DFT results

We ran rVV10 on Hg2Li (P6/mmm) and found that its V/N is 22.6 Å³ per atom.
When In3Al3PAs5 (Cm) (-4.5% uniaxial strain along [001]) is calculated with PBEsol, the V/N is 24.4 Å³ per atom.
When AgIn2Au3 (C2/m) (at 6 GPa) is calculated with rev-vdW-DF2, the V/N is 18.5 Å³ per atom.
When W2Se3Te (P3m1) (P3m1 order with 6% unlike pairs) is calculated with rev-vdW-DF2, the V/N is 21.7 Å³ per atom.
When Al6CuCo (P-6m2) is calculated with EAM (force field), the V/N is 16.6 Å³ per atom.
When fcc Pd is calculated with LDA, the V/N is 14.1 Å³ per atom. Experimentally, it has a volume of 14.71 Å³/atom (diffraction).
When Ni7Co2Fe2Mn (Pmmm) is calculated with MACE-MPA-0 (machine-learned potential), the V/N is 11.3 Å³ per atom.
When Na3VGe2O7 (P63/mmc) is calculated with PBE+U, the V/N is 15.1 Å³ per atom.